Computed values

## Sr2MgP2 in Cmc21
r²SCAN results
average volume per atom: 27.0 Å^3/atom

## tetragonal HfNi2Si2 in I4/mmm, tetragonal, +1% uniaxial strain parallel to [001]
HSE results
average volume per atom: 13.4 Å^3/atom

## orthorhombic SiO2 in C2221, orthorhombic, +1.5% uniaxial strain parallel to [001]
non-SCC DFTB (tight binding) results
average volume per atom: 14.1 Å^3/atom
experiment: unstrained SiO2 (C2221): volume = 15.08 Å³/atom (diffraction)

## MnRhPtGa in F-43m
GGA-PBEsol results
average volume per atom: 13.9 Å^3/atom